How well do first-principles methods describe YGa2 (P6/mmm)?

Lattice constant c. Calculations give 4.14 Å with r2SCAN, 4.135 Å with HSE06, 4.22 Å with BLYP, 4.067 Å with optB86b-vdW, 4.041 Å with PBEsol, 4.122 Å with PBE0, 3.97 Å with revPBE+D3, 4.157 Å with r2SCAN0, 4.066 Å with vdW-DF3-opt2, 3.985 Å with LDA, 4.108 Å with PBE, 4.111 Å with r2SCAN+D4, 4.018 Å with PBE+D3 and 4.101 Å with SCAN. In the lab it is 4.112 Å (diffraction), 4.111 Å (AlB2 type) and 4.1 Å.

Volume. Calculations give 20.91 Å³/atom with PBE0, 20.47 Å³/atom with r2SCAN+D3, 22.73 Å³/atom with vdW-DF2, 20.82 Å³/atom with r2SCAN+SOC, 21.16 Å³/atom with PBE, 19.54 Å³/atom with LDA, 20.58 Å³/atom with r2SCAN+rVV10, 20.36 Å³/atom with HSEsol, 20.18 Å³/atom with AM05, 20.82 Å³/atom with r2SCAN, 20.21 Å³/atom with PBEsol, 20.57 Å³/atom with r2SCAN+D4, 20.99 Å³/atom with HSE06 and 20.78 Å³/atom with rSCAN. In the lab it is 21.05 Å³/atom (diffraction).

Formation energy. Calculations give -0.728 eV/atom with revPBE+D3, -0.753 eV/atom with PBE0, -0.637 eV/atom with RPBE, -0.749 eV/atom with LDA, -0.713 eV/atom with PBE+D3, -0.784 eV/atom with PET-OMATPES (a learned potential that was trained on r2SCAN), at its own relaxed structure and not DFT's, -0.776 eV/atom with PET-MAD (a learned potential that was trained on r2SCAN), at its own relaxed structure and not DFT's, -0.697 eV/atom with B3LYP, -0.759 eV/atom with revTPSS, -0.682 eV/atom with PBE+rVV10L, -0.748 eV/atom with HSE06, -0.666 eV/atom with PBE, -0.773 eV/atom with r2SCAN and -0.713 eV/atom with LAK. Measurements give -204.3 kJ/mol, or -0.7058 eV/atom (formation enthalpy, powder, high-temperature direct synthesis calorimetry) and -204 kJ/mol, or -0.706 eV per atom (formation enthalpy, give or take 0.024, by direct synthesis calorimetry).